At the PET-OMAD-S (machine-learned potential) level, hexagonal molybdenum disilicide ((0001) in-plane biaxial strain of +1.2%) shows an E_strained − E_unstrained of 4.240 meV atom⁻¹ and a mean in-plane normal stress in the tension-positive convention of 4.157 GPa. According to GFN1-xTB (tight binding), 4H-silicon carbide (#186) (-3% axial strain along [0001] at fixed cross-section) has a calculated energy gap of 2.4 eV. In the lab, unstrained SiC (4H, P63mc) shows a band gap of 3.3 eV. According to GGA-PBE, Cd2In2O5 (#194) has a volume per atom of 15 Å^3/atom. According to LDA, Cr2CuSe4 (#227) has a formation energy from the elements of -0.4 eV per atom. According to MACE-MPA-0 (machine-learned potential), tantala (#55) has a volume per atom of 17 Å^3/atom. In experiments on Ta2O5 (Pmmm), the volume is 12.73 Å³/atom (diffraction). At the PET-MAD-S 1.6 (machine-learned potential) level, NaClF2 (R-3m) shows a volume per atom of 16 Å^3/atom. According to GGA-PBE, AlInO3 (#167) ((0001) in-plane biaxial strain of +2%) has an a-axis lattice constant of 5.335 angstrom, a cell parameter along the c axis of 12.87 angstrom, a density of 5.960 g cm⁻³, a mean distance to the closest neighbouring atom of 1.988 angstrom, a shortest bond length from Al to its first coordination sphere of 1.956 angstrom and a maximum first-shell Al–neighbour separation r_max of 1.956 angstrom. According to HSE, a sheet of S2SeTeZr2 (at the lattice parameters of Mo2S2SeTe) (remark: doubtful: this k-mesh is coarse for a metal) has a vacuum work function of 4.8 eV. According to PBE+D3(BJ), InGa2Al2As5 (I-4m2) (+2% biaxial strain in the (001) plane) has a volume per atom of 24 Å^3/atom. According to GFN1-xTB (tight binding), Al2As5Ga4Sb (#6) has a volume per atom of 24 Å^3/atom. At the r²SCAN level, Ag2Y (Fd-3m) (on the lattice of Li2Y) shows an incompressibility of 40 GPa. According to r²SCAN+rVV10, FeNbS4 (#187) (in the ferromagnetic phase) has a density of states within about 0.2 eV of the Fermi energy of 0.590 states/eV per atom, a DOS spin polarization near E_F of 11.00 % and a largest single-site spin moment (m_max) of 2.212 μB. According to GGA-PBE, AlInN5Sc3 (#12) has a volume per atom of 11 Å^3/atom. According to r²SCAN+rVV10, AsClMn2 (#187) has a largest single-site spin moment (m_max) of 4.188 μB. At the MACE-MPA-0 (machine-learned potential) level, Al3AuHf2 (#166) shows a volume per atom of 18 Å^3/atom. At the GGA-PBEsol level, Mo2TaTi (#47) shows a volume per atom of 16 Å^3/atom. According to PET-OMat-S (machine-learned potential), RhRu11 (#38) has a formation energy from the elements of 0.0 eV per atom. According to GGA-PBEsol, ecandrewsite (zinc metatitanate) has a minimum optical phonon frequency ω_min at the Γ point (imaginary modes negative) of 138.5 cm^-1, a direction-averaged optical dielectric constant of 5.900, a directionally averaged long-wavelength refractive index of 2.429 and a birefringence (n_e − n_o) of -0.239. At the PBEsol+SOC level, Al3As2GaP2 (#6) shows a direction-averaged hole mass m_h (harmonic mean) of 0.253 mₑ. According to vdW-DF, O5TiW (#38) ((100) in-plane biaxial strain of -1.5%) has a density of states within about 0.2 eV of the Fermi energy of 0.091 states/eV per atom. At the r²SCAN level, rhodium trifluoride (#167) (remark: doubtful) shows an average electron effective mass of 3.61 mₑ. At the r²SCAN level, Ni3Sn2Bi2 (C2/m) (-2% biaxial strain in the (010) plane) shows a volume per atom of 19 Å^3/atom. According to GGA-PBEsol, InO3Sc (#148) ((0001) in-plane biaxial strain of +1%) has a volume per atom of 13 Å^3/atom. According to EAM (force field), Co2AgPd (P-6m2) (+0.8% uniaxial strain along [1-100]) has a volume per atom of 14 Å^3/atom. According to SevenNet-l3i5 (machine-learned potential), Ba4HfO6 (#167) (+0.5% [0001] uniaxial strain) has an E_strained − E_unstrained of 0.246 meV atom⁻¹ and a uniaxial stress (tension positive) of 0.829 GPa. At the rev-vdW-DF2 level, CuSn2GeO4 (Cm) shows a formation energy from the elements of -1.0 eV per atom. At the RPBE level, B1 zirconium mononitride ((001) in-plane biaxial strain of +2%) shows a volume per atom of 13 Å^3/atom. Measurements on unstrained ZrN (Fm-3m) find a volume of 11.99 Å³/atom (diffraction). At the MACE-MPA-0 (machine-learned potential) level, fcc nickel shows a structural energy difference ΔE relative to the bcc phase of -85.15 meV atom⁻¹. According to r²SCAN, silver tantalate (#221) has an average electron effective mass of 0.36 mₑ. According to r²SCAN+D3(BJ), CdI8Na6 (#225) has a volume per atom of 34 Å^3/atom. At the PET-OMat-S (machine-learned potential) level, ordered Ga0.5Al0.5P (#156) (P3m1 atomic arrangement with 50% mixed pairs) shows a volume per atom of 21 Å^3/atom. At the r²SCAN+rVV10 level, CoO6RhSb2 (#99) shows a calculated energy gap of 0.0 eV.